Simulation summary

[DFT (PBE)] spinel Sn3N4 (Fd-3m, No. 227): energy of formation = 0.2 eV per atom
[r2SCAN meta-GGA] ordered In2Sn0.5Si0.5O5 (Amm2, No. 38): volume = 13 Å³ per atom
[DFT (PBE)] cubic PbCsBr3 (Pm-3m, No. 221): bulk modulus = 19 GPa [measured: PbCsBr3 (orange 3D perovskite, Pnma): bulk modulus = 15 GPa (single crystal, high-pressure single-crystal XRD)]
[MACE-MPA-0 (machine-learned potential)] PbInSi (P6_3/mmc, No. 194), 1 GPa: volume = 25 Å³ per atom
[HSE06@PBE] ordered In0.125Ga0.875Se0.5S0.5 (Cm, No. 8), -2% uniaxial strain parallel to [010]: calculated band gap = 2.0 eV
[DFT (PBE)] Cr5ZnAs3 (P-3c1): energy of formation = 0.1 eV per atom
[MACE-MPA-0 (machine-learned potential)] CuYOSe (R3m, No. 160): lowest optical phonon at the zone centre (negative if imaginary) = 78.20 cm⁻¹
[DFT (PBE)] In3Mn14Sr2 (R-3, No. 148): largest spin moment on one atom = 3.180 μB